L12 Pt3Sn (space group Pm-3m), Zn replacing Sn, 11.1% Zn substitution
functional: AM05
N(E) within ~0.4 eV of E_F: 0.410 states/eV per atom

Nb4ZnC2P (space group P-6m2)
functional: r2SCAN meta-GGA
N(E) within ~0.4 eV of E_F: 0.316 states/eV per atom

MgZr3Pt2PdAl2 (space group Cm), neutral antisite Mg on the Pt sublattice, periodic cell with 27 atoms
functional: r²SCAN+SOC
N(E) within ~0.4 eV of E_F: 0.502 states/eV per atom

Sr2Zn7Al (space group P-4m2), neutral Zn vacancy (site 4 of 5), 30-atom cell
functional: HISS
N(E) within ~0.4 eV of E_F: 0.399 states/eV per atom

BaPt2CuGa4 (space group R-3m)
functional: HSE06 hybrid DFT
N(E) within ~0.4 eV of E_F: 0.349 states/eV per atom

hP12-tungsten diboride (space group P63/mmc), Bi replacing W, 6.25% Bi substitution
functional: HSE06 hybrid DFT
N(E) within ~0.4 eV of E_F: 0.227 states/eV per atom

Ba3Ti2MoO9 (space group P-3m1), neutral vacancy on the O sublattice (next to 1 Mo and 1 Ti), periodic cell with 30 atoms
functional: mBEEF
N(E) within ~0.4 eV of E_F: 0.345 states/eV per atom

D03-ordered triiron aluminide, Sb replacing Fe (next to 8 Fe), substitution level 1/24
functional: SOGGA11
N(E) within ~0.4 eV of E_F: 1.104 states/eV per atom
spin polarization near the Fermi level: 29.26 %
total spin moment per cell: 22.67 μB
highest spin moment of any atom: 2.335 μB

AgCuNiSn (space group P21/m), neutral vacancy on the Cu sublattice, periodic cell with 32 atoms
functional: HSE06 hybrid DFT
N(E) within ~0.4 eV of E_F: 0.277 states/eV per atom

Ta5MoN6 (space group P-6), neutral vacancy on the Ta sublattice (site 1 of 4), periodic cell with 36 atoms
functional: HISS
N(E) within ~0.4 eV of E_F: 0.150 states/eV per atom

Ti3TaGa2N2 (space group P3m1), Cd replacing Ga (next to 6 Ga and 6 Ti), substitution level 1/8
functional: DFT (PBEsol)
N(E) within ~0.4 eV of E_F: 0.459 states/eV per atom

TiVMo2N4 (space group P-6m2), S substituting for N (next to 3 Mo and 3 V), 1 in 16
functional: HSE06 hybrid DFT
N(E) within ~0.4 eV of E_F: 0.292 states/eV per atom

Co7PdNi2 (space group P3m1)
functional: AM05
N(E) within ~0.4 eV of E_F: 1.017 states/eV per atom
spin polarization near the Fermi level: -60.55 %
highest spin moment of any atom: 1.708 μB

LaGa2Al2 (space group I4/mmm)
functional: optB88-vdW
N(E) within ~0.4 eV of E_F: 0.417 states/eV per atom

CaNi5Al7 (space group C2)
functional: r2SCAN meta-GGA
N(E) within ~0.4 eV of E_F: 0.450 states/eV per atom

Sn3Ge2 (space group C2)
functional: DFT-LDA
N(E) within ~0.4 eV of E_F: 0.104 states/eV per atom

Sc2Pt2Ga3Al (space group Cm)
functional: optB88-vdW
N(E) within ~0.4 eV of E_F: 0.402 states/eV per atom

Hf3TiSe5Te3 (space group P3m1)
functional: HSE06+D3(BJ)
N(E) within ~0.4 eV of E_F: 0.198 states/eV per atom
Voigt–Reuss–Hill shear modulus: 30.92 GPa
Young's modulus (Voigt–Reuss–Hill average): 73.73 GPa
elastic tensor component C11: 108.6 GPa
elastic tensor component C12: 18.77 GPa
elastic tensor component C13: 13.57 GPa

Sn5Ge7 (space group P2)
functional: DFT-LDA
N(E) within ~0.4 eV of E_F: 0.092 states/eV per atom

CrAg3S4 (space group I-42m)
functional: rVV10
N(E) within ~0.4 eV of E_F: 0.366 states/eV per atom
spin polarization near the Fermi level: 68.47 %
highest spin moment of any atom: 1.204 μB

CsCl-type rhodium aluminide, Li replacing Rh, substitution level 1/32
functional: HSE06 hybrid DFT
N(E) within ~0.4 eV of E_F: 0.177 states/eV per atom

dizirconium silicide (space group I4/mcm), Ru replacing Si, substitution level 1/8
functional: optB88-vdW
N(E) within ~0.4 eV of E_F: 0.789 states/eV per atom

YNi3 (space group C2/m)
functional: HSE06 hybrid DFT
N(E) within ~0.4 eV of E_F: 0.307 states/eV per atom
spin polarization near the Fermi level: 18.07 %
highest spin moment of any atom: 0.760 μB
experiment: YNi3 (R-3m): ordered moment 0.073 μB (for Ni, neutron diffraction)

Mg3Zn8Al (space group R3m), Sn replacing Al, substitution level 1/4
functional: SCAN+rVV10
remark: doubtful
N(E) within ~0.4 eV of E_F: 0.255 states/eV per atom